* MgS$_{6}$V$_{2}$ [C2/m, monoclinic], (001) biaxial strain, ε = -1.5%: DFT (r2SCAN) (remark: without LO-TO splitting) maximum zone-center phonon frequency (no LO-TO splitting) 550 cm-1
* CrF$_{6}$Y [R-3, rhombohedral], (0001) biaxial strain, ε = -1.5%: PET-OMat-S (machine-learned potential) (remark: without LO-TO splitting) maximum zone-center phonon frequency (no LO-TO splitting) 605 cm-1
* Cl$_{2}$Se$_{2}$Th [C2/m, monoclinic]: rVV10 (remark: without LO-TO splitting) maximum zone-center phonon frequency (no LO-TO splitting) 264 cm-1
* zircon LuO$_{4}$V, (001) biaxial strain, ε = +0.8%: SevenNet-0+D3(BJ) (machine-learned potential) (remark: without LO-TO splitting) maximum zone-center phonon frequency (no LO-TO splitting) 878 cm-1 [observed: unstrained LuO4V (I41/amd): highest zone-centre phonon = 901 cm⁻¹ (Raman)]